We ran r2SCAN+rVV10 on YSc2AlO6 [#146] and found that its elastic tensor component C44 is 87.31 GPa, its ω_max(Γ) of the simulation cell is 669.9 1/cm, its enthalpy of mixing ΔH_mix from the R3 end members YAl3O6 and YSc3O6 is 52.25 meV atom⁻¹, its Voigt-Reuss-Hill Poisson ratio ν_VRH is 0.308, its longitudinal wave speed c_L in a polycrystal is 8.314 km s⁻¹ and its transverse sound velocity v_t of the polycrystalline aggregate is 4.383 km s⁻¹.
We ran DFT (PBE) on the (010) Sn2Si3CGe4 surface [#8] (3.9 Å thick film) and found that its mean nearest-neighbour distance is 2.228 angstrom, its height difference between the highest and lowest nuclei in the film is 3.492 angstrom and its minimum distance between any two atoms is 1.788 angstrom.
When the (111) LaB6 surface [#221] (4.8 Å thick film) is calculated with RPBE+D3, the electron affinity (EA) is 3.69 eV.
When cubic double perovskite Ba2YNbO6 is calculated with r2SCAN meta-GGA, the calculated energy band gap is 3.53 eV. In experiments on it, the band gap is 3.8 eV (powder, diffuse reflectance).
We ran DFT (PBEsol) on the (010) surface of MnSbS2Br [C2/m] (5.7 Å film) and found that its highest spin magnetic moment among all atomic sites is 4.328 Bohr magnetons.
We ran rev-vdW-DF2 on a sheet of GeSb2Te4 [R3m] (2 layers) and found that its calculated energy band gap is 0.00 eV.
We ran DFT (PBE) on the (110) TiMo4 surface [#87] (15.0 Å thick film) and found that its mean nearest-neighbour distance is 2.648 angstrom, its height difference between the highest and lowest nuclei in the film is 13.65 angstrom and its minimum distance between any two atoms is 2.479 angstrom.
We ran PET-MAD-S 1.6 (machine-learned potential) on the (11-20) RuIr surface [#166] (5.4 Å thick film) and found that its γ_surf is 3.21 J m-2.
We ran r2SCAN meta-GGA on Sn3Ge3Se2STe3 [#8] (remark: doubtful) and found that its effective mass of electrons is 0.23 m_e.
We ran PW91 on the (100) Au3CuSn4 surface [#12] (10.8 Å thick film) and found that its average DOS within approximately ±0.2 eV of the Fermi level is 0.468 states/eV per atom.
When a neutral W vacancy (site 2 of 2) in W3MoSi8 [P2/m] (24-atom cell) is calculated with DFT (PBE), the average DOS within approximately ±0.4 eV of the Fermi level is 0.110 states/eV per atom.
When the (100) surface of NaCuSe [P4/nmm] (4.0 Å film) is calculated with r2SCAN meta-GGA, the mean nearest-neighbour distance is 2.508 angstrom, the height difference between the highest and lowest nuclei in the film is 2.183 angstrom and the minimum distance between any two atoms is 2.401 angstrom.